{"formula": "Nb2Mn3Al", "sg": "P6_3/mmc, No. 194", "case": "(10-10) slab, 4.2 Å thick film", "xc": "PBEsol", "DOS within ~0.2 eV of E_F [states/eV per atom]": 1.417, "spin polarisation of the electronic states near the Fermi level [%]": -13.16, "maximum local spin moment [μ_B]": 3.106}
{"formula": "TiPdZnAl", "sg": "F-43m, No. 216", "case": "(110) slab, 6.5 Å thick film", "xc": "PBEsol", "work function Φ [eV]": 4.50}
{"formula": "Zr3FeN", "sg": "Cmcm, No. 63", "case": "(110) slab, 6.2 Å thick film", "xc": "r²SCAN+rVV10", "DOS within ~0.2 eV of E_F [states/eV per atom]": 0.820}
{"formula": "InGa3N3As", "sg": "Cm", "case": "(010) surface, 8.7 Å film", "xc": "PBEsol", "ionization potential (IP) [eV]": 4.92}
{"formula": "In5Al3Sb8", "sg": "Pm", "xc": "r2SCAN", "cell length a [angstrom]": 7.846, "b-axis length [angstrom]": 4.535, "lattice parameter c [angstrom]": 15.04}
{"formula": "Sr2AlGeP", "sg": "P2_1/m, No. 11", "case": "(010) slab, 4.2 Å thick film", "xc": "LDA", "remark": "doubtful: it includes the strain energy of another functional's geometry", "E_surf [J/m²]": 0.74}
{"formula": "Mg2In7", "sg": "P-31m, No. 162", "case": "(0001) slab, 14.4 Å thick film", "xc": "HSEsol", "remark": "doubtful: it includes the strain energy of another functional's geometry", "E_surf [J/m²]": 0.57}
{"formula": "Mg3BN3", "sg": "P4/mmm, No. 123", "case": "Co_B defect, 1 of 8 replaced", "xc": "PBEsol", "M_tot per cell [μ_B]": 0.000, "maximum local spin moment [μ_B]": 1.140}
{"formula": "Si2CN4", "sg": "Aea2, No. 41", "case": "Mn_Si defect, with 12.5% manganese", "xc": "PBEsol", "M_tot per cell [μ_B]": 3}
{"formula": "MoPd9Ag2", "sg": "P4/mmm", "case": "neutral Pd vacancy (site 1 of 4), 24-atom cell", "xc": "HSE12s", "DOS within ~0.4 eV of E_F [states/eV per atom]": 0.554}
{"formula": "Ni2PtF8", "sg": "C2/m, No. 12", "xc": "PBEsol", "remark": "not the ground state", "cell volume per atom [Å³ per atom]": 11.6}
{"formula": "Pd2Sn", "sg": "Pnma", "case": "W substituting for Sn, 1 in 8", "xc": "MS-B86bl", "remark": "doubtful: it includes the strain energy of another functional's geometry", "substitutional energy [eV]": 2.92}
{"formula": "KTaO3", "sg": "Cmmm, No. 65", "case": "neutral Vac_Ta defect, 40-atom supercell, referenced to the pure elements", "xc": "MACE-MPA-0 (machine-learned potential)", "formation energy [eV]": 13.45}
{"formula": "Ag2SeO4", "sg": "Fddd, No. 70", "xc": "CAM-B3LYP", "calculated maximum bandgap in the neighbourhood of the Fermi energy [eV]": 5.317, "calculated HOMO-LUMO gap [eV]": 5.317}
{"formula": "Sr2Zn3Ga4Ge", "sg": "P-4m2, No. 115", "case": "neutral Ge_Ga defect (site 3 of 3), 30-atom supercell", "xc": "r2SCAN", "average outward relaxation of the first-neighbor shell around the defect [angstrom]": 0.014, "maximum displacement of a host atom from its unrelaxed position [angstrom]": 0.028}
{"formula": "Ba2Al", "sg": "P-62m, No. 189", "xc": "PBEsol", "DOS within ~0.4 eV of E_F [states/eV per atom]": 1.159, "second-order elastic constant C11 [GPa]": 19.92, "second-order elastic constant C12 [GPa]": 22.22, "second-order elastic constant C13 [GPa]": 11.76, "second-order elastic constant C33 [GPa]": 31.07, "second-order elastic constant C44 [GPa]": 12.97}
{"formula": "InGa5P6", "sg": "P2", "case": "neutral In-on-Ga antisite (site 1 of 3), 24-atom cell", "xc": "LDA", "calculated maximum bandgap in the neighbourhood of the Fermi energy [eV]": 1.329, "calculated HOMO-LUMO gap [eV]": 1.329}
{"formula": "HfTiN2", "sg": "I4_1/amd, No. 141", "xc": "PBEsol", "cell volume per atom [Å³ per atom]": 10.4}
{"formula": "IrCo2Ga", "sg": "F-43m, No. 216", "case": "(110) slab, 4.1 Å thick film", "xc": "HSE06", "calculated band gap E_g [eV]": 0.00}
{"formula": "antifluorite Mg2Ge", "sg": "Fm-3m", "xc": "vdW-DF", "B_0 [GPa]": 52, "experimental value": "bulk modulus = 54.6 GPa (single crystal, from measured single-crystal elastic constants)"}
{"formula": "ZrV7C4S4", "sg": "Cmc21", "case": "far pair", "xc": "OFR2", "remark": "doubtful: it includes the strain energy of another functional's geometry", "binding energy E_b of the defect pair (negative for attraction) [eV]": -0.044}
{"formula": "Zr6RuIn", "sg": "R-3, No. 148", "case": "neutral In_i defect, 32-atom supercell", "xc": "r²SCAN+D3(BJ)", "DOS within ~0.4 eV of E_F [states/eV per atom]": 0.929}
{"formula": "CuPbF6", "sg": "P-1, No. 2", "case": "Ga_Cu defect, 1 of 4 replaced", "xc": "r2SCAN", "M_tot per cell [μ_B]": 2.074, "maximum local spin moment [μ_B]": 0.755}
{"formula": "YScRuAg", "sg": "P4mm, No. 99", "case": "(110) slab, 7.0 Å thick film", "xc": "r2SCAN", "E_surf [J/m²]": 1.39}